{"compound": "(110)-oriented TiWSi4 surface", "space_group": "F222", "system": "8.0 Å thick layer", "method": "PBE", "computed band gap [eV]": 0.00}
{"compound": "Ru2CuAl6", "space_group": "C2/m", "system": "(100) surface, 16.7 Å film", "method": "PBEsol", "work function [eV]": 3.98}
{"compound": "In2AlN3", "space_group": "P3m1", "method": "HSE06", "computed widest gap near the Fermi level [eV]": 1.310, "computed gap between filled and empty levels [eV]": 1.310}
{"compound": "(101)-oriented Bi2O2Te surface", "space_group": "I4/mmm", "system": "7.6 Å thick layer", "method": "PBEsol", "mean distance to the nearest neighbour [Å]": 2.349, "distance between the film's outermost nuclei [Å]": 5.855, "shortest distance between two atoms [Å]": 2.157}
{"compound": "Fe5PtNi4", "space_group": "P2/m", "method": "PBE", "lattice constant a [Å]": 4.447, "lattice constant b [Å]": 2.579, "lattice constant c [Å]": 10.52, "β of the conventional cell [°]": 98.45}
{"compound": "(11-20)-oriented ordered Cd0.6Zn0.4S0.6Se0.4 surface", "space_group": "R3m", "system": "8.1 Å thick layer", "method": "SCAN", "remark": "doubtful: it includes the strain energy of another functional's geometry", "surface energy [J/m²]": 0.43}
{"compound": "SnSi2CGe2", "space_group": "P3m1", "system": "As on the Ge site (3-fold site), ε_biaxial = -2%, strain plane (0001) in the ordered-cell basis, doping level 1/8", "method": "r2SCAN", "substitution energy [eV]": 0.38}
{"compound": "(100)-oriented In2BSb3 surface", "space_group": "Imm2", "system": "4.2 Å thick layer", "method": "PBEsol", "computed smallest direct gap [eV]": 1.096}
{"compound": "rock-salt NbC", "space_group": "Fm-3m", "system": "(001) surface, 17.9 Å film", "method": "PBE", "density of states within about 0.2 eV of the Fermi level [states/eV per atom]": 0.392}
{"compound": "(110)-oriented Ni3In2Bi2 surface", "space_group": "C2/m", "system": "7.9 Å thick layer", "method": "r2SCAN", "surface energy [J/m²]": 0.89}
{"compound": "CrFe2", "space_group": "Fmmm", "method": "MEAM (force field)", "remark": "not the ground state; without LO-TO splitting", "highest zone-center phonon [cm⁻¹]": 246}
{"compound": "(11-20)-oriented ordered Mg0.25Cd0.75S0.25Se0.75 surface", "space_group": "R3m", "system": "8.5 Å thick layer", "method": "PBEsol", "surface energy [J/m²]": 0.38}
{"compound": "(0001)-oriented beta-Ge3N4 surface", "system": "6.2 Å thick layer", "method": "PBE", "ionization energy [eV]": 6.00}
{"compound": "MgDy", "space_group": "Pm-3m", "method": "PBEsol", "lattice constant a [Å]": 3.771, "density [g/cm³]": 5.785, "mean distance to the nearest neighbour [Å]": 3.266, "shortest distance between two atoms [Å]": 3.266, "experimental value": "a = 3.759 Å (powder, diffraction)"}
{"compound": "(010)-oriented CaHfSi2 surface", "space_group": "Amm2", "system": "6.0 Å thick layer", "method": "LDA", "mean distance to the nearest neighbour [Å]": 2.594, "distance between the film's outermost nuclei [Å]": 4.619, "shortest distance between two atoms [Å]": 2.366}
{"compound": "HfSe2", "space_group": "P63/mmc", "system": "isolated sheet, 4L", "method": "PBE+D3(BJ)", "remark": "doubtful: the cell may not be fully relaxed", "ionization energy [eV]": 5.68}